* hexagonal hafnium zirconium niobium nitride (HfZr$_2$NbN$_4$) [P$\bar{6}$m2]: PBEsol volume 11 Å³ per atom
* alpha-elemental chromium: MEAM (force field) volume 12 Å³ per atom; vs measured: volume 11.99 Å³/atom (diffraction)
* dolomite (CaMgC$_2$O$_6$), at 6 GPa: PBE volume 11 Å³ per atom; vs measured: CaMgC2O6 (R-3) at ambient pressure: volume 10.69 Å³/atom (diffraction)
* cubic Ti$_4$CN$_3$ [Pm$\bar{3}$m]: PBEsol volume 9 Å³ per atom
* D022 titanium trialuminide: rev-vdW-DF2 volume 16 Å³ per atom
* SrMg2Sb2 [P-3m1], +2% biaxial strain in the (0001) plane: PET-OMat-S+D3(BJ) (machine-learned potential) volume 30 Å³ per atom; vs measured: unstrained SrMg2Sb2 (P-3m1): volume 29.96 Å³/atom (diffraction)
* 2H-carborundum, uniaxially strained by -2.4% along [0001]: Vashishta (force field) volume 10 Å³ per atom; vs measured: unstrained SiC (P63mc): volume 10.34 Å³/atom (diffraction)
* monoclinic AlBN$_2$ [Cm], (001) plane strained biaxially by +0.5%: rev-vdW-DF2 volume 9 Å³ per atom
* tetragonal ordered Sc$_{0.25}$In$_{0.25}$Al$_{0.5}$N [P4mm]: MACE-MPA-0+D3(BJ) (machine-learned potential) volume 10 Å³ per atom
* hexagonal Ti (titanium) [P6/mmm], at 12 GPa: MEAM (force field) volume 16 Å³ per atom; vs measured: Ti (P63/mmc) at ambient pressure: volume 17.64 Å³/atom (diffraction)
* BaSiF6 [R-3m]: WC volume 13 Å³ per atom; vs measured: volume 13.08 Å³/atom (diffraction)
* delafossite CuAlO2 [R-3m]: r²SCAN volume 10 Å³ per atom; vs measured: volume 10.04 Å³/atom (diffraction)
* cubic sodium zinc phosphide (NaZnP) [F$\bar{4}$3m]: r²SCAN volume 19 Å³ per atom
* CuWMoAl [F-43m]: r²SCAN volume 15 Å³ per atom
* cubic ZrOs intermetallic [Pm$\bar{3}$m]: AM05 volume 17 Å³ per atom; vs measured: volume 17.37 Å³/atom (diffraction)
* tetragonal ordered LiIn$_{0.5}$Ga$_{0.5}$Te$_2$ [I$\bar{4}$]: LDA volume 30 Å³ per atom